ordered Cd0.5Zn0.5S0.5Se0.5 (space group P3m1); PBE+D3; calculated E_gap: 0.8 eV [observed: Cd0.5Zn0.5S0.5Se0.5 (wurtzite, P63mc): band gap = 2.43 eV (film, 300 K, optical transmission)]
double perovskite barium yttrium tantalate (space group Fm-3m), [110] axis strained uniaxially by +1%; HSE06@PBE; calculated E_gap: 5.1 eV [observed: unstrained Ba2YTaO6 (Fm-3m): band gap = 4.6 eV (powder, diffuse reflectance)]